Computed values

formula & symmetry & case & method & result & expt. \\
\hline
monoclinic silicon arsenide & - & at 6 GPa & r2SCAN+D3(BJ) & lattice constant a 14.76 Å; lattice constant b 3.621 Å; lattice constant c 9.027 Å; density 4.340 g/cm³; mean distance to the nearest neighbour 2.320 Å; shortest distance from As to its first shell of neighbours 2.338 Å & SiAs (C2/m): b = 3.668, c = 9.529 Å (X-ray diffraction, on the paper's own axes); SiAs (C2/m) at ambient pressure: density 3.76 g/cm³ \\
Sn$_{3}$Ge$_{3}$S$_{3}$Te$_{2}$Se & Cm & - & PET-MAD-S 1.6 (machine-learned potential) & shear modulus (Hill average) 16.99 GPa; Young's modulus (Hill average) 42.16 GPa; highest zone-centre vibration of the computed cell 225.6 cm⁻¹; energy of mixing from SnGeSTe and SnGeSSe in the R3m structure 0.340 meV/atom; Poisson's ratio (Hill average) 0.241; longitudinal speed of sound in a polycrystal 3.083 km/s & - \\